- Pb₃HS₃Br (Cm): r2SCAN+rVV10 volume 26.2 Å³/atom
- CrV₂O₇ (C2): r²SCAN volume 12.7 Å³/atom
- TbRhIn₅ (P4/mmm): r²SCAN volume 22.8 Å³/atom; vs observed: volume 22.48 Å³/atom (293 K, diffraction)
- NiCoF₆ (P3̄1c): r2SCAN+U volume 10.6 Å³/atom
- Ba₂Ca₂Fe₄O₉ (I4/mmm): r²SCAN volume 13.2 Å³/atom
- TaMo₂Ge₃Si₃ (P4/nmm): GGA-PBE volume 14.8 Å³/atom
- Li₄SCl₂ (I4̄2m): r2SCANh volume 24.7 Å³/atom
- Sn₉Si₁₆O₃₀S₂₀ (Cm): r2SCAN+rVV10 volume 18.4 Å³/atom